Computed values

DFT (PBEsol) gives NiAu (P4/nmm) (remark: doubtful) a degree of spin polarisation around EF of -60.15 %. HSE06+D3(BJ) predicts that monoclinic Nb₂W₂S₅Te₃ (Pm) has a DOS within ~0.4 eV of EF of 0.319 states/eV per atom. DFT (PBEsol) predicts that ZrRuCo4 (F-43m) has a DOS within ~0.4 eV of EF of 1.299 states/eV per atom, a degree of spin polarisation around EF of -46.08 % and a highest spin magnetic moment among all atomic sites of 1.440 μ_B. HISS gives a (010)-oriented monoclinic BaN₃Cl surface (P2₁/m) (slab thickness = 8.9 Å) a calculated electronic band gap of 5.90 eV. HSE12 gives a (100)-oriented tetragonal Ag₂CdGeS₄ surface (I-42m) (slab thickness = 8.4 Å) an E_vac − E_VBM of 6.73 eV. r2SCAN+rVV10 gives a (001)-oriented triclinic LaNiCu₂ surface (P-1) (slab thickness = 12.0 Å) a DOS within ~0.2 eV of EF of 0.571 states/eV per atom. TM gives a (100)-oriented film of PdAg₄Sn (~9 Å thick, indexed on the ordered crystal's axes, outermost Ag replaced by Au) a WF of 4.86 eV. hybrid DFT (HSE06) predicts that a (10-11)-oriented trigonal SrRu₂O₆ surface (P-31m) (slab thickness = 6.8 Å) has a calculated minimum direct band gap of 0.610 eV. As measured, bulk SrRu2O6 (P-31m) has a band gap of 0.4 eV (single crystal, 10 K, Ru L3 RIXS). DFT-LDA predicts that a neutral missing Ti atom in monoclinic CsTiTe₂ (C2/c) (supercell size: 32 atoms) has a M_tot per cell of 4 μ_B and a highest spin magnetic moment among all atomic sites of 1.143 μ_B. r2SCAN+rVV10 predicts that a neutral In vacancy (site 3 of 7) in In7PAs4Sb2 (R3m) (42-atom cell) (remark: doubtful) has a M_tot per cell of 0.000 μ_B and a highest spin magnetic moment among all atomic sites of 0.000 μ_B. optB88-vdW predicts that a vanadium dopant on a Ta site in triclinic TaSnPtS₆ (P1) (substituted fraction x = 1/4) has a degree of spin polarisation around EF of 9.70 %, a M_tot per cell of 2.755 μ_B and a highest spin magnetic moment among all atomic sites of 1.977 μ_B. hybrid DFT (HSE06) predicts that trigonal ordered Ga₀.₂₅Al₀.₇₅As (P3m1) has a calculated max. energy gap near EF of 1.918 eV and a calculated energy separation between the highest filled and lowest empty states of 1.918 eV. When Ga0.25Al0.75As (alloy, F-43m) is measured, the band gap is 2.0 eV (300 K, indirect, Schottky barrier photoresponse). rMS-RPBEl gives a Si dopant on an As site (site 4 of 4) in rhombohedral AlB₃As₄ (R3m) (substituted fraction x = 1/16) (remark: doubtful: it includes the strain energy of another functional's geometry) a substitution energy of 0.24 eV. DFT (PBEsol) predicts that a neutral Ge-on-Sn antisite in SnGe6Si (Amm2) (32-atom cell, from the pure elements) has a formation energy E_f of -0.25 eV. SOGGA predicts that a Na dopant on a Sr site in orthorhombic SrCa₂ZnN (Pmmm) (substituted fraction x = 1/6) (remark: doubtful: it includes the strain energy of another functional's geometry) has a substitution energy of 0.99 eV. DFT (PBEsol) predicts that a neutral Ag self-interstitial in tetragonal Y₄AuAg₃ (P4/mmm) (supercell size: 32 atoms) has a DOS within ~0.4 eV of EF of 0.712 states/eV per atom. hybrid DFT (HSE06) predicts that a (11-20)-oriented monoclinic RuCo₂Ni₂Al₅ surface (Cm) (slab thickness = 8.1 Å) has a calculated electronic band gap of 0.00 eV. LAK predicts that an Al dopant on a Si site in orthorhombic TiSi₂C₃ (Imm2) (substituted fraction x = 1/10) has a calculated max. energy gap near EF of 1.567 eV and a calculated energy separation between the highest filled and lowest empty states of 0.000 eV. DFT (r2SCAN) gives the (001) surface of GaSb (P42/mnm) (4.3 Å film) an electron affinity (EA) of 3.92 eV. Experimentally, GaSb (cubic, F-43m) has an electron affinity of 4.06 eV (300 K). hybrid DFT (HSE06) predicts that rhombohedral Hf₂CoNiSi₂ (R3m) (remark: doubtful: the run may have ended in a false, metastable or unconverged electronic or spin state) has a DOS within ~0.4 eV of EF of 0.272 states/eV per atom, a degree of spin polarisation around EF of -85.85 % and a highest spin magnetic moment among all atomic sites of 1.358 μ_B. PET-OMat-S (machine-learned potential) gives a neutral missing Ga atom (site 1 of 2) in tetragonal Mg₃Ga₂Si₃N₈ (P-4) (pure-element reservoirs, 32-atom supercell) a formation energy E_f of 7.30 eV. DFT (PBEsol) gives the (101) surface of Fe4CoAl (P4/mmm) (10.7 Å film) a WF of 4.27 eV. hybrid DFT (HSE06) predicts that the (001) surface of CsZnBr3 (C2/m) (11.6 Å film) has a calculated minimum direct band gap of 5.280 eV. DFT (r2SCAN) predicts that tetragonal FePt₄Ni₄ (I4/mmm) has a cell volume per atom of 13.0 A^3/atom. DFT (r2SCAN) gives a (10-11)-oriented mu-Ta₆Co₇ surface (slab thickness = 8.2 Å) a WF of 4.22 eV. hybrid DFT (HSE06) gives a (001)-oriented tetragonal PdAu₄Ag₄ surface (I4/mmm) (slab thickness = 6.0 Å) a calculated electronic band gap of 0.00 eV. DFT (r2SCAN) predicts that cubic Sr₂FeNiO₆ (Fm-3m) has a cell parameter a of 7.594 angstrom. DFT (r2SCAN) gives a (010)-oriented monoclinic BaFeN₃ surface (C2/m) (slab thickness = 6.6 Å) an average nearest-neighbor distance of 1.704 angstrom, a distance between the top and bottom atomic planes of the slab of 4.638 angstrom and a min. internuclear distance of 1.167 angstrom. RS-DDH predicts that an I dopant on a Cl site (site 2 of 3) in monoclinic TlZnCl₃ (Cc) (substituted fraction x = 1/18) has a calculated max. energy gap near EF of 6.181 eV and a calculated energy separation between the highest filled and lowest empty states of 6.181 eV. vdW-DF3-opt1 gives a (100)-oriented tetragonal Ba₂MgS₂I₂ surface (I4/mmm) (slab thickness = 7.4 Å) (remark: doubtful: it includes the strain energy of another functional's geometry) a surface energy per unit area of 0.58 J/m^2. hybrid DFT (HSE06) gives a neutral missing C atom (site 3 of 5) in triclinic ordered Ta₀.₅Nb₀.₅C (P-1) (pure-element reservoirs, 32-atom supercell) (remark: doubtful: it includes the strain energy of another functional's geometry) a formation energy E_f of 0.57 eV. HLE17 predicts that an Au dopant on an In site in h-yttrium indium oxide (substituted fraction x = 1/6) (remark: doubtful) has a calculated max. energy gap near EF of 1.374 eV. Measurements on undoped YInO3 (P63cm) find a band gap of 3.8 eV (powder, diffuse reflectance edge).